CaO4Ti2 (space group #88) by r2SCAN+U → largest atomic moment 0.68 μB, magnetisation 0.00 T, lead of parallel spins over the best other order -18.6 meV per magnetic atom
CaSiZr (space group #129) by r2SCAN → largest atomic moment 0.17 μB, magnetisation 0.07 T, size of the spin polarisation at Fermi level 28 %, lead of parallel spins over the best other order 2 meV per magnetic atom
rutile VO2 (space group P42/mnm) by r2SCAN → largest atomic moment 0.89 μB, magnetisation 0.40 T, size of the spin polarisation at Fermi level 100 %, lead of parallel spins over the best other order 20 meV per magnetic atom
rubidium ferrite (space group #33) by r2SCAN → largest atomic moment 3.48 μB, magnetisation 0.00 T, lead of parallel spins over the best other order -476 meV per magnetic atom; vs experimental value: RbFeO2 (Pbca): ordered moment 3.925 μB (for Fe, neutron powder diffraction)